ZnInAsTe in R3m / PET-OMAD-S (machine-learned potential) / C44 19.21 GPa / VRH Poisson's ratio 0.297 / longitudinal wave velocity of the polycrystalline aggregate 3.793 km/s / aggregate shear-wave velocity V_S 2.039 km/s / Debye characteristic temperature from elastic data 222.7 K
Al4N3P in P-43m, +2.25% equibiaxial strain in (001) / LDA / volume 12.6 Å^3/atom
Na2SrBiF in P4/mmm / PET-MAD-S 1.6 (machine-learned potential) / wavenumber of the lowest-lying optical phonon at the Brillouin zone centre (negative if imaginary) 67.75 1/cm
Cd7S4Te2Se in Imm2 / GGA-PBEsol / frequency of the highest optical mode at Γ in the computed cell 284.0 1/cm / alloy formation enthalpy from the Imm2 parent compounds Cd7S4Se3 and Cd7S4Te3 0.242 meV per atom
FrPbF3 in R3c / r2SCAN+SOC / volume 22.7 Å^3/atom
ZnIn2SnN4 in I-42m / MACE-MPA-0+D3(BJ) (machine-learned potential) / heat of formation -0.05 eV atom⁻¹
MgCd4S2Se3 in R3m / GGA-PBEsol / orientationally averaged effective hole mass (harmonic average) 0.250 m₀ / G_VRH 16.15 GPa / polycrystalline Young's modulus (Hill) 44.06 GPa / C11 80.98 GPa / C12 43.09 GPa
TiIr7 in Fm-3m, +2% biaxial strain in the (001) plane, other dimensions held / HSE / wavenumber of the lowest-lying optical phonon at the Brillouin zone centre (negative if imaginary) 98.25 1/cm
Ga4AlPAs4 in R3m, -2.25% equibiaxial strain in (0001) / r²SCAN / volume 21.5 Å^3/atom
AlAs in P42/mnm, -3.6% uniaxial strain along [110] / optPBE-vdW / volume 24.5 Å^3/atom [experiment: unstrained AlAs (F-43m): volume 22.67 Å³/atom (diffraction)]
NaBaLaBr6 in P3 / WC / theoretical E_gap 3.06 eV
4H-tin(IV) sulfide in P63mc / r2SCAN+D3(BJ) / κ_l,avg (300 K) 10.89 W/mK / phonon thermal conductivity κ_ph in the plane normal to c at 300 K 15.36 W/mK / lattice thermal conductivity in the c direction at 300 K 1.963 W/mK / mean κ_lat of the monoisotopic crystal at T = 300 K 11.14 W/mK [experiment: SnS2 (P-3m1): thermal conductivity 3.45 W/(m K) (nanostructure, 16 nm, in the basal plane, 295 K, microfabricated thermoelectric measurement platform)]
FeIr2Rh in I-4m2, at 6 GPa / r²SCAN / volume strain ε_V -1.959 %
ScNi2Ge2 in I4/mmm / GGA-PBEsol (remark: without LO-TO splitting) / maximum zone-center phonon frequency (no LO-TO splitting) 285 1/cm
BaMoO4 in I41/amd / r²SCAN / conduction-band effective mass 1.11 m₀
AgAuBr2Cl2 in P-1, -3% equibiaxial strain in (001) / HSE06+D3(BJ) / theoretical E_gap 1.37 eV
AuCu2VSe4 in P-42m / HISS+SOC (remark: without LO-TO splitting) / maximum zone-center phonon frequency (no LO-TO splitting) 353 1/cm
Cu2SnGeAs4 in I-4 / r²SCAN / heat of formation -0.03 eV atom⁻¹
NiSn in P63/mmc, on the lattice of AuSn / GGA-PBEsol (remark: without LO-TO splitting) / maximum zone-center phonon frequency (no LO-TO splitting) 88 1/cm
Ba2AsI in R-3m / SG4 / G_VRH 14.15 GPa / polycrystalline Young's modulus (Hill) 35.92 GPa / C11 47.99 GPa / C12 15.30 GPa / C13 17.96 GPa
PdO2F in C2221, on the lattice of NiO2F / r²SCAN / electronic DOS in a window of about ±0.2 eV centered on the Fermi energy 0.364 states/eV per atom
HfRhCuSn in F-43m / LDA / volume 15.9 Å^3/atom
Al4SbAs3 in Pm-3m / r²SCAN / heat of formation -0.13 eV atom⁻¹
La3Ga2 in I4/mmm / r²SCAN / bulk modulus B_0 36 GPa
double perovskite Ba2ScTaO6 in Fm-3m / r²SCAN (remark: without LO-TO splitting) / maximum zone-center phonon frequency (no LO-TO splitting) 816 1/cm
ScGaAl in P4/nmm / r²SCAN / heat of formation -0.55 eV atom⁻¹
Ti3Bi in P63/mmc / GGA-PBEsol / heat of formation -0.16 eV atom⁻¹
GaAlS2Se in Cm, +0.5% equibiaxial strain in (100) / HSE12 / volume 23.4 Å^3/atom
KRbAsOF5 in Imm2 / HSE (remark: doubtful) / orientationally averaged effective hole mass (harmonic average) 4.007 m₀
GeSi9C2 in Pmm2, uniaxially strained by +2.4% along [100], zero transverse strain / GGA-PBEsol / electronic DOS in a window of about ±0.4 eV centered on the Fermi energy 0.068 states/eV per atom / strain energy E_s 5.498 meV per atom / uniaxial stress σ (positive in tension) 4.508 GPa
YLa in P-6m2 / GGA-PBEsol / C13 23.89 GPa / C33 59.82 GPa / C44 16.03 GPa / direction-averaged Drude plasma frequency 3.959 eV / in-plane Drude plasma frequency 3.950 eV / intraband plasma frequency ω_p (E ∥ c) 3.979 eV
Ti2SSeTe2 in Pm / optB88-vdW / wavenumber of the lowest-lying optical phonon at the Brillouin zone centre (negative if imaginary) 93.17 1/cm